DFT results

- polonium dioxide in Fm-3m, compare: elements: LDA DFT-LDA atomic volume 13.16 A^3/atom, formation energy in the local density approximation -1.326 eV per atom [measured: volume = 15.33 Å³/atom (diffraction), formation enthalpy = -60 kcal/mol, or -0.867 eV/atom (298 K)]
- hexagonal Pd2Ge, compare: elements: LDA DFT-LDA atomic volume 14.33 A^3/atom, formation energy in the local density approximation -0.582 eV per atom
- Co4Fe in I4/m, compare: elements: LDA DFT-LDA atomic volume 10.35 A^3/atom, formation energy in the local density approximation 0.126 eV per atom, largest atomic magnetic moment in the local density approximation 2.51 Bohr magnetons
- Rh5NbTi6 in Immm, compare: mixture: LDA DFT-LDA atomic volume 14.28 A^3/atom, formation energy in the local density approximation -0.697 eV per atom
- AgCu7 in Fm-3m, compare: elements: LDA DFT-LDA atomic volume 11.61 A^3/atom, formation energy in the local density approximation 0.062 eV per atom
- MoSc2 in P4/nmm, compare: elements: LDA DFT-LDA atomic volume 19.62 A^3/atom, formation energy in the local density approximation 0.008 eV per atom, largest atomic magnetic moment in the local density approximation 0.00 Bohr magnetons
- YInAs2O8 in I-4m2, compare: mixture: LDA DFT-LDA atomic volume 12.23 A^3/atom, formation energy in the local density approximation -2.174 eV per atom
- η-carbide Cr3Nb3C, compare: mixture: LDA DFT-LDA atomic volume 13.03 A^3/atom, formation energy in the local density approximation -0.205 eV per atom
- Nb4N5 in I4/m, compare: elements: LDA DFT-LDA atomic volume 10.85 A^3/atom, formation energy in the local density approximation -1.429 eV per atom [measured: volume = 11.28 Å³/atom (diffraction)]
- Ge23O48C in C2, compare: mixture: LDA DFT-LDA atomic volume 12.58 A^3/atom, formation energy in the local density approximation -1.848 eV per atom
- Ni2Zr2Si3 in Cmcm, compare: mixture: LDA DFT-LDA atomic volume 14.11 A^3/atom, formation energy in the local density approximation -0.901 eV per atom
- AlRh5Ti2 in Pbam, compare: mixture: LDA DFT-LDA atomic volume 13.41 A^3/atom, formation energy in the local density approximation -0.872 eV per atom
- LaMgSn2 in I-42m, compare: mixture: LDA DFT-LDA atomic volume 25.76 A^3/atom, formation energy in the local density approximation -0.620 eV per atom
- CeCu2In in Fm-3m, compare: mixture: LDA DFT-LDA atomic volume 17.67 A^3/atom, formation energy in the local density approximation -0.207 eV per atom, largest atomic magnetic moment in the local density approximation 0.00 Bohr magnetons [measured: volume = 19.57 Å³/atom (diffraction)]
- CaF2-type nickel disilicide, compare: elements: LDA DFT-LDA atomic volume 12.75 A^3/atom, formation energy in the local density approximation -0.468 eV per atom [measured: volume = 13.17 Å³/atom (diffraction), formation enthalpy = -0.325 eV/atom (298 K)]
- magnesium tantalate in P4_2/mnm, compare: structure: LDA DFT-LDA atomic volume 11.09 A^3/atom, formation energy in the local density approximation -3.200 eV per atom [measured: volume = 11.38 Å³/atom (diffraction)]
- SrAu2Ga in Pnma, compare: mixture: LDA DFT-LDA atomic volume 20.61 A^3/atom, formation energy in the local density approximation -0.655 eV per atom
- Ti2Ge3Si in C2221, compare: mixture: LDA DFT-LDA atomic volume 14.68 A^3/atom, formation energy in the local density approximation -0.544 eV per atom
- InNi2Sc2 in P4/mbm, compare: mixture: LDA DFT-LDA atomic volume 15.86 A^3/atom, formation energy in the local density approximation -0.588 eV per atom
- Zr3GeO8 in I-42m, compare: mixture: LDA DFT-LDA atomic volume 10.59 A^3/atom, formation energy in the local density approximation -3.378 eV per atom [measured: volume = 10.91 Å³/atom (diffraction)]
- Co2Hf3Si3 in Cmcm, compare: mixture: LDA DFT-LDA atomic volume 14.40 A^3/atom, formation energy in the local density approximation -0.930 eV per atom, largest atomic magnetic moment in the local density approximation 0.00 Bohr magnetons
- InAg6Sr2 in P-3m1, compare: mixture: LDA DFT-LDA atomic volume 21.32 A^3/atom, formation energy in the local density approximation -0.233 eV per atom
- MgAgAs-type SnAuSc, compare: mixture: LDA DFT-LDA atomic volume 21.43 A^3/atom, formation energy in the local density approximation -0.860 eV per atom [measured: volume = 22.04 Å³/atom (diffraction)]
- Ag5Sr in P6/mmm, compare: elements: LDA DFT-LDA atomic volume 19.97 A^3/atom, formation energy in the local density approximation -0.191 eV per atom [measured: volume = 21.47 Å³/atom (diffraction)]
- Zr4CN3 in R-3m, compare: mixture: LDA DFT-LDA atomic volume 11.82 A^3/atom, formation energy in the local density approximation -1.857 eV per atom
- CuFe2Ge2 in Pmma, compare: mixture: LDA DFT-LDA atomic volume 12.21 A^3/atom, formation energy in the local density approximation -0.145 eV per atom, largest atomic magnetic moment in the local density approximation 0.96 Bohr magnetons [measured: volume = 13.39 Å³/atom (diffraction)]
- hafnium tritelluride in P2_1/m, compare: mixture: LDA DFT-LDA atomic volume 27.10 A^3/atom, formation energy in the local density approximation -0.643 eV per atom
- Ti2S in Pnnm, compare: elements: LDA DFT-LDA atomic volume 13.80 A^3/atom, formation energy in the local density approximation -1.293 eV per atom [measured: volume = 14.72 Å³/atom (diffraction)]
- Ta2CuGa3 in P63/mmc, compare: mixture: LDA DFT-LDA atomic volume 14.07 A^3/atom, formation energy in the local density approximation -0.276 eV per atom
- NbTi2O6 in P-31m, compare: mixture: LDA DFT-LDA atomic volume 10.29 A^3/atom, formation energy in the local density approximation -3.204 eV per atom, largest atomic magnetic moment in the local density approximation 0.00 Bohr magnetons
- Nb2Cu3O8 in P-1, compare: mixture: LDA DFT-LDA atomic volume 10.96 A^3/atom, formation energy in the local density approximation -1.896 eV per atom, largest atomic magnetic moment in the local density approximation 0.46 Bohr magnetons
- Ni4La3Si4 in Immm, compare: mixture: LDA DFT-LDA atomic volume 17.48 A^3/atom, formation energy in the local density approximation -0.775 eV per atom